{"formula": "zinc-blende ZnS", "sg": "F-43m", "case": "(110)-oriented surface, film 5.7 angstroms in thickness", "xc": "WC", "valence band maximum below the vacuum level [eV]": 6.02, "measured": "ionisation energy 7.5 eV ((110) face, photoemission)"}
{"formula": "tetragonal ordered Si0.5Ge0.5O2", "sg": "I41md", "xc": "PBEsol", "volume [Å³/atom]": 8.6}
{"formula": "Cd2As3P", "sg": "C2", "xc": "PBEsol", "VRH shear modulus G [GPa]": 22.18, "polycrystalline Young's modulus (Hill) [GPa]": 57.38, "max. Γ phonon freq. (computed cell) [cm-1]": 361.0, "formation energy referenced to the I4122 phases of CdAs2 and CdP2 [meV per atom]": 9.918, "Poisson's ratio (Voigt–Reuss–Hill average)": 0.294, "longitudinal wave velocity of the polycrystalline aggregate [km s⁻¹]": 3.684}
{"formula": "LaY", "sg": "P-6m2", "case": "(11-20) surface, 10.7 Å film", "xc": "LDA", "work function [eV]": 3.06}